{"compound": "GaAlN₂", "space_group": "#156", "system": "(11-20) surface, 9.5 Å film", "method": "DFT (LDA)", "ionization energy [eV]": 6.10}
{"compound": "LiCuClBr", "space_group": "#156", "system": "(11-20) surface, 9.7 Å film", "method": "DFT-HSE06", "ionization energy [eV]": 6.41}
{"compound": "Mo₃S₄Se₂", "system": "iodine incorporated on the sulfur sublattice (site 3 of 4) in a sheet, 1 in 12", "method": "DFT-PBE", "remark": "doubtful", "ionization energy [eV]": 3.98}
{"compound": "K2NiF4-type Ba₂PbO₄", "system": "(001) surface, 6.7 Å film", "method": "DFT-PBE", "ionization energy [eV]": 3.74}
{"compound": "alpha-GeSe", "space_group": "Pnma", "system": "sheet, 3 layers", "lab value": "GeSe (orthorhombic (GeS-type, Pnma)): ionisation energy 5.47 eV (photoemission)", "method": "DFT-HSE06", "ionization energy [eV]": 4.84}
{"compound": "tetragonal zircon BiVO4", "space_group": "I41/amd", "system": "(110) surface, 5.2 Å film", "method": "DFT-PBEsol", "ionization energy [eV]": 7.75}
{"compound": "orthorhombic BaGeO₃", "system": "(001) surface, 12.8 Å film", "method": "DFT-PBEsol", "ionization energy [eV]": 5.30}
{"compound": "SiGe", "space_group": "#15", "system": "(001) surface, 11.1 Å film, hydrogen-capped", "method": "DFT-PBEsol", "ionization energy [eV]": 4.80}
{"compound": "Sb₂S₃", "system": "atomically thin sheet, under -0.5% of biaxial strain in its plane", "method": "DFT (LDA)", "ionization energy [eV]": 6.00}
{"compound": "O3-type NaCrS₂", "space_group": "#166", "system": "(11-20) surface, 7.1 Å film", "method": "BLYP", "ionization energy [eV]": 3.76}
{"compound": "Hg₂SSe", "space_group": "#8", "system": "(010) surface, 10.6 Å film", "method": "DFT-PBEsol", "ionization energy [eV]": 5.46}
{"compound": "LiBeAs", "space_group": "#129", "system": "(100) surface, 14.9 Å film", "method": "SCAN", "ionization energy [eV]": 4.33}
{"compound": "MgLa2TiO6", "space_group": "P21/c", "system": "(010) surface, 8.5 Å film", "method": "DFT-PBE", "ionization energy [eV]": 5.72}
{"compound": "HfO₂", "space_group": "#137", "system": "(100) surface, 8.9 Å film", "method": "HSE03", "ionization energy [eV]": 5.81}
{"compound": "B₂O₃", "space_group": "#167", "system": "atomically thin sheet, 4 layers", "method": "DFT (LDA)", "ionization energy [eV]": 7.45}
{"compound": "Tl₄H₃F", "system": "atomically thin sheet", "method": "HSE03", "remark": "doubtful", "ionization energy [eV]": 4.84}
{"compound": "wurtzite-derived MgGeN₂", "system": "(100) surface, 11.0 Å film", "method": "DFT-PBEsol", "ionization energy [eV]": 4.89}
{"compound": "α-SnS", "system": "(110) surface, 7.6 Å film", "lab value": "SnS (Pnma): ionisation energy 4.71 eV (single crystal, 300 K, XPS)", "method": "DFT-PBE", "ionization energy [eV]": 5.13}
{"compound": "Pb₅SeTe₄", "space_group": "#166", "system": "(11-20) surface, 9.0 Å film", "method": "r²SCAN+rVV10", "ionization energy [eV]": 4.91}
{"compound": "MoSTe", "system": "neutral tellurium vacancy defect in a sheet, under +1% of biaxial strain in its plane, 36-atom cell", "method": "DFT-HSE06", "remark": "doubtful", "ionization energy [eV]": 4.81}
{"compound": "Al2AsSb", "space_group": "R3m", "system": "(11-20) surface, 8.5 Å film", "method": "SCAN", "ionization energy [eV]": 5.29}
{"compound": "3C-AlN", "system": "(110) surface, 15.5 Å film", "lab value": "AlN (P63mc): ionisation energy 9.5 eV (air-exposed epitaxial film, unchanged after sputter and anneal, synchrotron ARUPS)", "method": "DFT-r2SCAN", "ionization energy [eV]": 5.84}
{"compound": "La₃LuO₆", "space_group": "#156", "system": "(11-20) surface, 7.7 Å film", "method": "DFT-PBE", "ionization energy [eV]": 4.10}
{"compound": "alpha-GeS", "system": "atomically thin sheet, 1 layer", "lab value": "GeS (orthorhombic (GeS-type, Pnma)): ionisation energy 5.7 eV (photoemission)", "method": "HSE06@PBE", "ionization energy [eV]": 5.31}
{"compound": "rock-salt LiCl", "space_group": "#225", "system": "(001) surface, 12.8 Å film", "method": "LAK", "ionization energy [eV]": 7.53}
{"compound": "Ga₂Al₂GeO₈", "space_group": "#12", "system": "(001) surface, 22.9 Å film", "method": "r²SCAN+D3(BJ)", "ionization energy [eV]": 6.99}
{"compound": "Zn₅S₂Se₃", "space_group": "#119", "system": "(100) surface, 8.0 Å film", "method": "DFT-PBE", "ionization energy [eV]": 5.79}
{"compound": "Al2CS", "space_group": "R3m", "system": "(11-20) surface, 6.9 Å film", "method": "DFT (LDA)", "ionization energy [eV]": 4.89}
{"compound": "Ga₆Te₃Se₂S", "system": "atomically thin sheet", "method": "DFT (LDA)", "remark": "doubtful", "ionization energy [eV]": 5.11}
{"compound": "MgCd₃O₄", "space_group": "#38", "system": "(010) surface, 8.6 Å film", "method": "DFT-PBEsol", "ionization energy [eV]": 5.39}
{"compound": "GaAs", "system": "(110) slab, about 8 Å thick, with N for the outermost As", "method": "DFT-PBEsol", "ionization energy [eV]": 4.97}
{"compound": "wurtzite CuH", "system": "(10-10) surface, 7.3 Å film", "method": "DFT-PBEsol", "ionization energy [eV]": 4.42}